Calculated properties

formula; symmetry; system; theory; result; expt.
tetragonal Cu4PtNiCo2; P4mm; (1+1) SL; EAM (force field); cell volume per atom 11.8 Å^3/atom; -
tetragonal SnTiLaNaO6; P4/mmm; (2+2) SL; PBEsol; heat of formation -2.67 eV atom⁻¹; -
2H-WSe2; -; -; GW (G0W0@LDA); calculated E_g 1.23 eV; band gap 1.2 eV (2H)
diamond cubic Si; Fd-3m; -; PBE; "a-axis length 5.468 Å; volumetric mass density 2.282 g cm⁻³; mean nearest-neighbour (NN) spacing 2.368 Å; Si–neighbour distance averaged over the 4 closest atoms 2.368 Å"; a = 5.43 Å (diamond, 300 K), density 2.33 g/cm³ (bulk)
TiTaNbC3; P3m1; -; PBEsol; cell volume per atom 10.6 Å^3/atom; -
monoclinic Sn2Si3Ge3; Pm; (1+1) SL; PBEsol; cell volume per atom 24.8 Å^3/atom; -
hexagonal OsRu; P-6m2; (3+3) SL; PW91; cell volume per atom 14.1 Å^3/atom; -
orthorhombic WMoGe2Si2; Cmm2; (2+2) SL; WC; N(E) within ~0.4 eV of E_F 0.188 states/eV per atom; -